DFT results

Q: What does AM05 give for Mn_W in WMoGe2Si2 (#99) (substitution level 1/4)?
A: The DOS within ~0.4 eV of EF is 0.232 states/eV per atom, the near-EF spin polarization is 5.94 %, the total spin moment per cell is 0.749 μ_B and the maximum atom-resolved spin moment is 0.838 μ_B.

Task: estimate the LAK result for N_C (next to 2 C and 2 Si) in SiC (#8) (substitution level 1/15).
Answer: DOS within ~0.4 eV of EF 0.139 states/eV per atom

Q: What does PBEsol give for Hf2MnAs2 (Cm)?
A: The DOS within ~0.4 eV of EF is 0.610 states/eV per atom, the near-EF spin polarization is 1.70 %, the maximum atom-resolved spin moment is 2.352 μ_B and the E_mix (ref. Mn3As2 and Hf3As2, both C2/m) is -73.99 meV per atom.

Task: estimate the PBEsol result for Ba2TiNbO6 (#123).
Answer: DOS within ~0.4 eV of EF 0.217 states/eV per atom, Hill shear modulus 107.3 GPa, E_VRH 268.6 GPa, elastic constant C11 319.6 GPa, elastic constant C12 114.1 GPa and elastic constant C13 104.6 GPa

Q: What does r2SCAN give for Rb2Ag8Te3Se3 (#25)?
A: The DOS within ~0.4 eV of EF is 0.352 states/eV per atom.

Q: What does LDA give for Si_Al in γ-TiAl (#123) (substitution level 1/16)?
A: The DOS within ~0.4 eV of EF is 0.851 states/eV per atom.

Q: What does PBE give for O_N (next to 6 Ti) in Ti3InN4 (#221) (substitution level 1/16)?
A: The DOS within ~0.4 eV of EF is 0.392 states/eV per atom.

Q: What does rev-vdW-DF2 give for W_Nb in NbSnS3Se (#156) (substitution level 1/4)?
A: The DOS within ~0.4 eV of EF is 0.324 states/eV per atom.

Q: What does RPBE give for V2AlC MAX phase (P63/mmc)?
A: The DOS within ~0.4 eV of EF is 0.547 states/eV per atom.

Task: estimate the PBE result for Hg_Cd in D019 MgCd3 (#194) (substitution level 1/18) (remark: doubtful).
Answer: DOS within ~0.4 eV of EF 0.298 states/eV per atom

Task: estimate the LDA result for N substituting for S in TaSTe (P-6m2) (25% N).
Answer: DOS within ~0.4 eV of EF 0.679 states/eV per atom

Task: estimate the WC result for fcc Ag.
Answer: DOS within ~0.4 eV of EF 0.272 states/eV per atom, Hill shear modulus 30.79 GPa, E_VRH 85.20 GPa, elastic constant C11 139.4 GPa, elastic constant C12 112.9 GPa and elastic constant C44 53.62 GPa
Measurements on it find a shear modulus of 28 GPa (fcc), a Young's modulus of 82.7 GPa (fcc), a C11 of 124 GPa (single crystal, 300 K), a C12 of 93.67 GPa (300 K, adiabatic) and a C44 of 46.1 GPa (fcc, 298 K).

Task: estimate the PBE result for Ge substituting for Sb in GaAlPSb (R3m) (25% Ge).
Answer: DOS within ~0.4 eV of EF 0.145 states/eV per atom

Q: What does PBEsol give for Br_Te in moncheite (PtTe2) (substitution level 1/18)?
A: The DOS within ~0.4 eV of EF is 0.394 states/eV per atom.

Q: What does PBE give for C_W⁰ (site 2 of 2) in WSiC2 (#156) (supercell size: 32 atoms)?
A: The DOS within ~0.4 eV of EF is 0.307 states/eV per atom.

Task: estimate the PBEsol result for a neutral N vacancy in Nb2CN (R-3m) (28-atom cell).
Answer: DOS within ~0.4 eV of EF 0.334 states/eV per atom

Q: What does PBE+D3(BJ) give for H_i⁰ in NbMoSe4 (#164) (supercell size: 36 atoms) (remark: doubtful: the cell's symmetry or starting geometry may have kept it from a lower structure)?
A: The DOS within ~0.4 eV of EF is 0.492 states/eV per atom.

Q: What does r2SCAN give for v_N⁰ in rock salt ZrN (supercell size: 32 atoms)?
A: The DOS within ~0.4 eV of EF is 0.347 states/eV per atom.

Q: What does BLYP give for C15 SrAl2?
A: The DOS within ~0.4 eV of EF is 0.501 states/eV per atom.

Q: What does vdW-DF-cx give for Pt_As⁰ in Pt5InAs (#123) (supercell size: 28 atoms)?
A: The DOS within ~0.4 eV of EF is 0.499 states/eV per atom.

Task: estimate the PBEsol result for InBNSb (#160).
Answer: DOS within ~0.4 eV of EF 0.120 states/eV per atom

Q: What does PBE give for Ge substituting for As in CaCo2As2 (I4/mmm) (25% Ge)?
A: The DOS within ~0.4 eV of EF is 0.681 states/eV per atom, the total spin moment per cell is 2.164 μ_B and the maximum atom-resolved spin moment is 0.561 μ_B.

Q: What does PBEsol give for Ta_Nb⁰ (site 3 of 3) in TaNbN2 (#174) (supercell size: 36 atoms)?
A: The DOS within ~0.4 eV of EF is 0.121 states/eV per atom.

Q: What does PBEsol give for FeNiAs4 (#166)?
A: The DOS within ~0.4 eV of EF is 0.579 states/eV per atom.